Computed values

We ran BLYP on LiN3 in C2/m (remark: from a calculation that gave no moduli) and found that its elastic constant C11 is 45.1 GPa, its elastic constant C12 is 22.6 GPa, its elastic constant C13 is 9.6 GPa, its elastic constant C33 is 139 GPa, its elastic constant C44 is 1.7 GPa and its elastic constant C66 is 7.6 GPa. When CuLaOS in P4/nmm is calculated with optB86b-vdW, the formation energy is -2.18 eV/atom. When rock-salt CaO in Fm-3m is calculated with RPBE, the lattice constant a is 4.889 Å. In the lab, it shows a = 4.811 Å. When Nb2Bi2SrO9 in Cmc2_1 is calculated with HSE06, corrected for spin-orbit coupling, the formation energy is -2.25 eV/atom. We ran LDA on MoPt2-type Pt2V and found that its formation energy is -0.58 eV/atom. Experimentally, it has a formation enthalpy of -111.6 kJ/mol (direct synthesis calorimetry at 1473 K). We ran vdW-DF-cx on FeV2O4 in Fd-3m and found that its bulk modulus is 193 GPa. When Na2O2 in P-62m is calculated with BLYP, the lattice constant a is 6.303 Å and the lattice constant c is 4.547 Å. When Na2O2 (P-62m) is measured, a = 6.22, c = 4.47 Å. When CoPS3 in C2/m is calculated with HSEsol, the formation energy is -0.52 eV/atom.